{"formula": "rhombohedral Ni3 Pt1 Si4", "sg": "No. 146", "xc": "r2SCAN", "V/N [A^3/atom]": 12.0}
{"formula": "cubic germanium telluride", "sg": "No. 216", "xc": "LDA", "density of states N(E) averaged over approximately E_F ± 0.2 eV [states/eV per atom]": 0.202, "average Fermi velocity [10⁵ m/s]": 3.448}
{"formula": "tetragonal ordered GaTe0.5S0.5", "sg": "No. 123", "xc": "AM05", "computed band gap [eV]": 0.00}
{"formula": "tetragonal Bi1 Nb1 Si1", "sg": "No. 129", "xc": "PBEsol", "minimum optical phonon frequency ω_min at the Γ point (imaginary modes negative) [cm^-1]": 84.51}
{"formula": "rhombohedral ordered InGa0.5Al0.5O3", "sg": "No. 146", "case": "+3% biaxial strain in the (0001) plane", "xc": "PBEsol", "strain component in the direction normal to (0001) [%]": -2.316}
{"formula": "tetragonal Be2 Ge1 Li1 Sn1", "sg": "No. 129", "xc": "PBE", "remark": "doubtful", "density of states N(E) averaged over approximately E_F ± 0.2 eV [states/eV per atom]": 0.171}
{"formula": "S1 Se3 Te2 Zr3", "case": "two-dimensional structure", "xc": "HSE06", "computed band gap [eV]": 0.61}
{"formula": "orthorhombic ordered InP0.4As0.4Sb0.2", "sg": "No. 44", "xc": "LDA", "V/N [A^3/atom]": 27.6}
{"formula": "tetragonal Er1 Gd1 O8 V2", "sg": "No. 119", "xc": "PBE", "V/N [A^3/atom]": 13.8}
{"formula": "rhombohedral Li8 O6 W1", "sg": "No. 148", "case": "+1.5% biaxial strain in the (0001) plane", "xc": "PBEsol", "strain component in the direction normal to (0001) [%]": -1.109}
{"formula": "MgHgI4", "sg": "P-4m2", "case": "+1.5% biaxial strain in the (001) plane", "xc": "PBE+D3(BJ)", "E_strain [meV/atom]": 1.087, "average in-plane stress (tensile positive) [GPa]": 0.289}
{"formula": "SnPbGeSi", "sg": "Pmm2", "case": "-3% biaxial strain in the (001) plane", "xc": "PBEsol", "V/N [A^3/atom]": 28.2}
{"formula": "Bi1 Sb1 Te3", "case": "two-dimensional structure", "xc": "r2SCAN", "electron affinity [eV]": 4.35}
{"formula": "hexagonal molybdenum mononitride", "sg": "No. 194", "case": "+1.5% shear strain between [11-20] and [1-100]", "xc": "WC", "density of states N(E) averaged over approximately E_F ± 0.2 eV [states/eV per atom]": 0.395}
{"formula": "niobium diselenide", "case": "two-dimensional structure, +1% uniaxial strain in its plane, at right angles to a shortest lattice vector", "xc": "PBE", "computed band gap [eV]": 0.00}
{"formula": "orthorhombic ordered Hf0.25Zr0.25Ti0.5O2", "sg": "No. 25", "case": "+4.5% shear strain between [001] and [010]", "xc": "PBEsol", "average nearest-neighbor distance [Å]": 1.978, "smallest first-neighbour distance of zirconium [Å]": 2.022, "longest Zr bond length in the first coordination shell [Å]": 2.177}
{"formula": "ThCr2Si2-type Ba122", "case": "-0.75% biaxial strain in the (110) plane", "xc": "PBE", "remark": "doubtful", "V/N [A^3/atom]": 19.7, "lab value": "unstrained BaFe2As2 (I4/mmm): volume 20.43 Å³/atom (293 K, diffraction)"}
{"formula": "NaLiBi2F12", "sg": "R-3m", "xc": "SevenNet-0 (machine-learned potential)", "V/N [A^3/atom]": 18.7}
{"formula": "orthorhombic Co1 Ge1 Pt1 Si1", "sg": "No. 26", "case": "-4.5% uniaxial strain along [100]", "xc": "AM05", "density of states N(E) averaged over approximately E_F ± 0.2 eV [states/eV per atom]": 0.312}
{"formula": "La2YScO6", "sg": "P3m1", "xc": "PBE", "remark": "doubtful", "harmonic mean of the directional hole effective masses [m₀]": 3.986}
{"formula": "Zr3Ti3In2C2", "sg": "P-4m2", "xc": "SevenNet-l3i5 (machine-learned potential)", "G_VRH [GPa]": 56.75, "modulus of elasticity (Hill average) [GPa]": 149.9, "elastic stiffness constant C11 [GPa]": 254.7, "elastic stiffness constant C12 [GPa]": 76.47, "elastic stiffness constant C13 [GPa]": 80.15, "elastic stiffness constant C33 [GPa]": 272.1}
{"formula": "tetragonal Fe3 Pt1", "sg": "No. 123", "case": "on the lattice of Fe3Co", "xc": "r2SCAN", "density of states N(E) averaged over approximately E_F ± 0.2 eV [states/eV per atom]": 0.644, "average Fermi velocity [10⁵ m/s]": 3.982, "degree of spin polarisation around E_F [%]": -64.76, "maximum atom-resolved spin moment [μB]": 2.860, "lab value": "unstrained Fe3 Pt1 (Pm-3m): ordered moment 2.7 μB (for Fe)"}
{"formula": "tetragonal O6 Pb2 Sn1 Ti1", "sg": "No. 87", "case": "+2% biaxial strain in the (100) plane, other dimensions held", "xc": "PBE", "average nearest-neighbor distance [Å]": 2.150, "smallest first-neighbour distance of tin [Å]": 2.107, "longest Sn bond length in the first coordination shell [Å]": 2.132}
{"formula": "tetragonal Bi1 Ge2 In1 P4", "sg": "No. 82", "case": "on the lattice of NaBiGe2P4", "xc": "PBE", "density of states N(E) averaged over approximately E_F ± 0.2 eV [states/eV per atom]": 0.405}